First-principles data

Q: What does DFT-PBEsol give for tetragonal AgSc₂Si₂(100) surface in P4/mbm?
A: The surface energy is 1.6 J/m².

Task: estimate the DFT-r2SCAN result for tetragonal ordered Sr₀.₈Ca₀.₂O(001) surface in I4/m.
Answer: surface energy 0.6 J/m²

Q: What does DFT-r2SCAN give for monoclinic GaLa₂Si in P2₁/m (remark: the magnetic order is undecided)?
A: The magnetic moment is 0.0 μB per atom.

Q: What does DFT-r2SCAN give for orthorhombic Bi₂Cs₅(021) surface in Ibam?
A: The surface energy is 0.2 J/m².

Q: What does r2SCAN+U give for Ca8Fe5Al3O20 in P1?
A: The magnetic moment is 0.0 μB per atom.

Q: What does Meep, on r2SCAN+rVV10 give for hexagonal BiCuBa in P6₃/mmc?
A: The wire-grid extinction ratio at 365 nm is 26.7 dB and the wire-grid transmittance at 365 nm is 65 %.

Task: estimate the DFT-r2SCAN result for rhombohedral Gd₂O₃ in R3̄ (remark: the magnetic order is undecided).
Answer: magnetic moment 0.7 μB per atom

Q: What does DFT-r2SCAN give for hexagonal Ru₆ScP₄ in P6̄m2?
A: The magnetic moment is 0.0 μB per atom.

Q: What does DFT-HSE06 give for KZn4Sb3O12 in R3?
A: The static dielectric constant is 10.

Task: estimate the HSE06+D3 result for rhombohedral ordered Sb₂Se₁.₅S₁.₅ in R3m.
Answer: formation energy -0.2 eV per atom

Q: What does r2SCAN+rVV10 give for rhombohedral ordered CaSe₀.₇₅S₀.₂₅ in R3m?
A: The formation energy is -2.0 eV per atom.

Task: estimate the DD-r2SCANH with spin-orbit coupling result for ScInS3 in I41/amd.
Answer: excess of the least direct gap over the band gap by DD-r2SCANH 0.00 eV

Task: estimate the DFT-r2SCAN result for Ti2C in R-3m (no spin).
Answer: formation energy -0.7 eV per atom

Task: estimate the DFT-r2SCAN result for the (112) surface of Ag2HgSiS4 in I-42m.
Answer: surface energy 0.4 J/m²

Q: What does DFT-r2SCAN give for Ta4SiC2 in Cmcm?
A: The formation energy is -0.6 eV per atom.

Q: What does linear response in r2SCAN give for CaTi2N3 in P-3m1?
A: The electron-phonon coupling λ is 0.79.

Task: estimate the DFT-r2SCAN result for tetragonal Ta₂Ce₃N₆(101) surface in I4/mmm.
Answer: surface energy 1.4 J/m²

Task: estimate the DFT-PBEsol result for cubic Ni₇Ge in Fm3̄m.
Answer: largest atomic moment 0.56 μB, magnetisation 0.34 T, size of the spin polarisation at Fermi level 73 % and lead of parallel spins over the best other order 12 meV per magnetic atom

Q: What does a fit to the RPA's screening (on r2SCAN's bands) give for LaSiBO₅ stillwellite in P3₁21?
A: The inverse range of the screening is 1.45 Å⁻¹.

Q: What does r2SCAN+rVV10 give for tetragonal TlHgLi₂(111) surface in P4/mmm?
A: The work function is 3.5 eV.

Task: estimate the DFT-r2SCAN result for cubic ordered In₀.₇₅Ga₀.₂₅P(310) surface in P4̄3m.
Answer: surface energy 0.9 J/m²

Q: What does DFT-PBEsol give for monoclinic RhSc₅(001) surface in C2/m?
A: The surface energy is 1.4 J/m².

Q: What does r2SCAN+U give for monoclinic Bi₂ZnFe₂O₁₀H₂ in P2₁/c?
A: The lowest optical vibration at Γ is -86 cm⁻¹.

Task: estimate the DFT-r2SCAN result for tetragonal HgNbTi₂(001) surface in P4/mmm.
Answer: surface energy 1.5 J/m²

Q: What does DFT-r2SCAN give for garnet-type Ga₂Ca₃Ge₃O₁₂?
A: The volume is 12 Å³ per atom.
Experiment gives it a volume of 11.51 Å³/atom (300 K, diffraction).

Q: What does perturbation theory (r2SCAN) give for chalcopyrite-type ZnGeP₂ (temperature: 300, bands: hse06, carriers: holes, doping: 19)?
A: The electronic permittivity, as AMSET was given it is 10.6.

Task: estimate the DFT-r2SCAN result for orthorhombic Ag₂Ca in Imma.
Answer: volume 23 Å³ per atom
As measured, Ag2Ca (Imma) has a volume of 23.05 Å³/atom (diffraction).

Q: What does DFT-r2SCAN give for tetragonal LaRbS₄(001) surface in P4/nbm?
A: The surface energy is 0.3 J/m².

Task: estimate the r2SCAN, from the optical spectrum result for rhombohedral Pd₃C in R3̄c.
Answer: plasma energy of the free electrons 3.93 eV

Task: estimate the r2SCAN+U result for infinite-layer FeSrO₂.
Answer: bulk modulus 116 GPa

Q: What does r2SCAN+U give for orthorhombic V₂SrO₅ in Pmmn?
A: The largest atomic moment is 0.71 μB, the magnetisation is 0.00 T and the lead of parallel spins over the best other order is -16 meV per magnetic atom.

Q: What does DFT-r2SCAN give for tetragonal Sc₅P₄Se in I4/m?
A: The magnetic moment is 0.0 μB per atom.